Calculated properties

| Compound | Symmetry | measured | Theory | Result |
|---|---|---|---|---|
| 3R-silver iron oxide | - | - | r²SCAN+U | stabilisation energy of the lowest-energy order found (collinear or non-collinear) with respect to the candidate's own magnetic order 0.0 meV per magnetic atom; energy gain of noncollinear order at fixed geometry 0.0 meV per magnetic atom; energy gain of noncollinear order over the lowest collinear state 0.0 meV per magnetic atom; E(lowest coplanar or collinear) − E(noncoplanar) 0.0 meV per magnetic atom; ΔE = E(FM) − E(lowest order, noncollinear included) 12 meV per magnetic atom; magnetization allowing for noncollinear spins 0.00 T |
| CuGa3P2Se2 | P-4m2 | - | a learned potential, quasi-harmonic to first order, on a structure that the potential relaxed and DFT didn't | average linear thermal expansion coefficient at room temperature (machine-learning potential) 6.2 ×10⁻⁶ K⁻¹; mean linear thermal expansion coefficient from 300 to 1000 K predicted by a machine-learning potential 6.9 ×10⁻⁶ K⁻¹; average Grüneisen parameter at room temperature from a machine-learning potential 0.84; α_V K_T (300 K, ML potential) 1.50 MPa/K; a-axis CTE at room temperature (MLIP) 4.9 ×10⁻⁶ K⁻¹; α_b (300 K, MLIP) 4.9 ×10⁻⁶ K⁻¹ |
| Bi4GeTe7 | P-3m1 | band gap = 0.21 eV (powder, temperature dependence of resistivity in the intrinsic region) | hybrid DFT (HSE06) | calculated minimum direct energy gap 0.95 eV |
| TiSb2 | I4/mcm | bulk modulus = 91 GPa (CuAl2-type, resonant ultrasound spectroscopy) | DFT (r2SCAN) | bulk elastic modulus 94 GPa |
| (1 0 1) Ta5Ge3 surface | I4/mcm | - | DFT (r2SCAN) | WF 3.81 eV |
| (1 1 0) SrCaS2 surface | P4/mmm | - | DFT (r2SCAN) | ionization energy 4.84 eV |
| Zr6Nb2O17 | C2 | - | DFT (r2SCAN) | E_f -3.48 eV atom⁻¹ |
| LiCaAs | Pnma | - | DFT (r2SCAN) | atomic volume 20.5 A^3/atom |